First-principles data

MgCdZnO3 (space group P3m1) / mBJ / electron band mass: 0.40 mₑ
NaBiTe2 (space group R-3m) / DFT (r2SCAN) / cell volume per atom: 33 Å^3/atom
Zr2ZnAl3 (space group R-3m) / DFT-PBEsol / formation energy per atom: -0.5 eV atom⁻¹
Rb2SeBr4 (space group I4/mmm) / DFT-PBEsol / elastic modulus C33: 17.49 GPa / elastic modulus C44: 5.85 GPa / Poisson's ratio (Voigt–Reuss–Hill average): 0.253 / polycrystalline P-wave velocity: 2.231 km s⁻¹ / polycrystalline transverse sound velocity: 1.283 km s⁻¹ / Debye temperature from elastic constants: 127.2 K
TaRh7 (space group Fm-3m) / rev-vdW-DF2 / formation energy per atom: -0.3 eV atom⁻¹
HfRu2In (space group Immm) / PBEsol+DMFT / largest persistent d-electron local moment in the paramagnet: 0.141 μB / instantaneous d-shell moment (maximum over sites): 1.457 μB / quasiparticle mass enhancement: 1.153
NaInF2Cl2 (space group P4/mmm) / TM / reciprocal of the direction-averaged inverse hole effective mass: 0.854 mₑ / median photon energy of the optical transitions: 9.275 eV
Ba2CaTe3 (space group P-3m1) / DFT-PBEsol / reciprocal of the direction-averaged inverse hole effective mass: 0.364 mₑ / Voigt–Reuss–Hill shear modulus: 19.35 GPa / isotropic Young's modulus in the Voigt–Reuss–Hill (VRH) scheme: 48.93 GPa / elastic modulus C11: 57.86 GPa / elastic modulus C12: 18.98 GPa
NiSi (space group Pmmn), +4.5% [010]/[100] shear strain / hybrid DFT (HSE06) (remark: without LO-TO splitting) / top zone-centre optical mode: 421 cm-1 [experiment: NiSi (Pnma): highest zone-centre phonon = 398 cm⁻¹ (film, Raman scattering at room temperature)]
Sc2HfO2 (space group Immm), lattice fixed to that of Sc2HfN2 / hybrid DFT (HSE06) (remark: without LO-TO splitting) / top zone-centre optical mode: 428 cm-1
ZnIn3AsS4 (space group P1) / DFT-PBEsol (remark: doubtful) / direction-averaged optical dielectric constant: 7.373 / directionally averaged long-wavelength refractive index: 2.715
Cd4MnSeTe4 (space group R3m) / DFT-PBEsol (remark: not the ground state) / formation energy per atom: -0.3 eV atom⁻¹
PbTi2SnO6 (space group Amm2), +2.4% biaxial strain in the (001) plane / DFT (r2SCAN) / cell volume per atom: 13 Å^3/atom
ScGaAl2N4 (space group P3m1), -1.5% uniaxial strain along [0001] / r²SCAN0 / calculated band gap: 5.2 eV
Ba4SrN2S2 (space group C2/m) / DFT-PBEsol / cell volume per atom: 28 Å^3/atom
Al2NP (space group P3m1), +1% (0001) biaxial strain / vdW-DF2 / cell volume per atom: 16 Å^3/atom